Calculated properties

[DFT (PBEsol)] PbSi4C4Sn (P3m1): density of states within about 0.2 eV of the Fermi level = 0.183 states/eV per atom
[vdW-DF-cx] PdTe2 (P-3m1) (remark: doubtful: it includes the strain energy of another functional's geometry): formation energy = -0.3 eV per atom [experiment: formation enthalpy -75.75 kJ/mol, or -0.2617 eV/atom (298.15 K, solution calorimetry)]
[r2SCAN meta-GGA] delafossite silver indium oxide (remark: without LO-TO splitting): highest zone-center phonon frequency = 610 cm⁻¹ [experiment: highest zone-centre phonon 614 cm⁻¹ (3-layer polytype, powder, Raman)]
[MACE-MPA-0 (machine-learned potential)] ordered Sn0.25Si0.75O2 (P3m1): volume = 20 Å³ per atom
[r2SCAN meta-GGA] lead(II) zirconate (P4mm) (remark: doubtful: it includes the strain energy of another functional's geometry): formation energy = -2.7 eV per atom
[DFT (PBE)] zinc tin trioxide (C2/m), external pressure of 1.5 GPa: lattice constant a = 12.98 Å, lattice constant b = 3.268 Å, lattice constant c = 6.138 Å, density = 6.103 g/cm³, mean distance to the nearest neighbour = 1.981 Å, shortest distance from Sn to its first shell of neighbours = 1.998 Å
[DFT (PBEsol)] Co2Ni3Cu2 (Cm), +1.6% uniaxial strain along [001], other dimensions held: net magnetic moment = 0.7 μB per atom
[DFT (PBEsol)] ordered Ti0.5Hf0.5O2 (Cmmm), +0.8% (001) biaxial strain: lattice constant a = 6.675 Å, lattice constant b = 6.730 Å, lattice constant c = 3.077 Å, density = 6.977 g/cm³, mean distance to the nearest neighbour = 1.990 Å, shortest distance from O to its first shell of neighbours = 1.969 Å [experiment: unstrained Ti0.5Hf0.5O2 (Pbcn): density 7.21 g/cm³]
[TASK] CsGeCl3 (Pm-3m), on the lattice of CsGeBr3: mean electron effective mass = 0.27 electron masses
[DFT (PBEsol)] CuAu-type In0.5Ga0.5P: hole mass (harmonic mean over directions) = 0.160 m_e
[r2SCAN meta-GGA] VRuSi (F-43m): density of states within about 0.2 eV of the Fermi level = 1.425 states/eV per atom, mean Fermi velocity = 2.405 10⁵ m/s
[r2SCAN meta-GGA] Mg2Co3Fe3C2 (P-4m2): density of states within about 0.2 eV of the Fermi level = 0.613 states/eV per atom, spin polarisation near the Fermi level = -50.41 %, largest spin moment on one atom = 2.418 μB
[r2SCAN meta-GGA] ScTaO4 (C2/c): shortest distance from Ta to another atom = 1.876 Å
[PET-OMat-S (machine-learned potential)] ordered Ta0.5Nb0.5SiC2 (P3m1), ordered, space group P3m1, 10% unlike pairs: formation energy = 0.0 eV per atom
[r2SCAN meta-GGA] SrCaTiSnO6 (Pmm2) (remark: doubtful): mean electron effective mass = 1.99 electron masses
[PET-OMat-S+D3(BJ) (machine-learned potential)] WMoS4 (P-6m2), +1% biaxial strain in the (0001) plane: energy relative to the unstrained cell = 2.833 meV/atom, mean in-plane stress, positive in tension = 2.575 GPa